DFT-PBE run on TaNb2WO8 (Cmm2), (010) surface, 3.5 Å film finished: computed band gap Eg = 0.00 eV
DFT-PBE run on orthorhombic ordered In0.5Ga0.5N(010) (Pmc21), film thickness 17.7 Å finished: computed band gap Eg = 0.41 eV; vs experiment: In0.5Ga0.5N (alloy, wurtzite, P63mc): band gap = 1.75 eV (film, 295 K, optical absorption)